ZrWN2(11-20) in #187, 3.6 Å film
functional: PBE
work function Φ: 2.68 eV

Ge4H, 2D sheet, with Br for the outermost H
functional: PBE+D3(BJ)
work function Φ: 5.49 eV

IrPd2NiGe2(001) in #115, 19.3 Å film
functional: LDA
work function Φ: 4.93 eV

RuCoPtNi(110) in #99, 3.7 Å film
functional: PBEsol
work function Φ: 5.23 eV

tantalum disulfide (TaS2) in #166, 2D sheet, 5 layers
functional: PBE+D3(BJ)
work function Φ: 5.10 eV
experiment: TaS2 (P63/mmc): work function 5.6 eV

HfTiN2 in P4/mmm, (110) surface, 8.7 Å film
functional: LDA
work function Φ: 2.67 eV

Hf2CoNi3Si4(010) in #8, 3.7 Å film
functional: r2SCAN
remark: doubtful: the cells may differ in a second way, such as a distortion that only some of them made, so their differences needn't come from the stated change
work function Φ: 4.46 eV

Zr2Ti2TeSe7, sheet
functional: PBEsol
work function Φ: 5.23 eV

CoRhAl in P3m1, (11-20) surface, 6.7 Å film
functional: PBEsol
work function Φ: 4.36 eV

B-phase vanadium dioxide(001), 12.3 Å film
functional: revPBE
work function Φ: 4.51 eV
experiment: VO2 (P21/c): work function 4.81 eV

hcp Fe in P63/mmc, (0001) surface, 21.1 Å film
functional: PBE
remark: doubtful
work function Φ: 5.18 eV
experiment: Fe (α, Im-3m): work function 4.48 eV (Richardson work function, not temperature-corrected, thermionic emission)

IrCoSi4(101) in #123, 12.8 Å film
functional: PBE
work function Φ: 4.98 eV